DFT results

Lu₂ScInO in #123 by OFR2 -> average volume per atom 19 Å3/atom
Sc₄GeO₈ in #12 by MACE-MPA-0+D3(BJ) (machine-learned potential) -> average volume per atom 12 Å3/atom
Ti₂SiC in #123 by DFT (PBEsol) -> average volume per atom 13 Å3/atom
Cs2PbCl3I in I4mm by DFT (PBEsol) -> average volume per atom 41 Å3/atom
In₃BP₃As in #160 by DFT-LDA -> average volume per atom 22 Å3/atom
CdB₂SiO₆ in #148 by HSE06 hybrid DFT -> average volume per atom 9 Å3/atom
Si₃GeC₄ in #215 by PET-OMAD-S (machine-learned potential) -> average volume per atom 11 Å3/atom
A15 Ti₃Ir, (001) plane strained biaxially by +1.2% by r2SCAN meta-GGA -> average volume per atom 16 Å3/atom; vs lab value: unstrained Ti3Ir (Pm-3n): volume 15.64 Å³/atom (diffraction)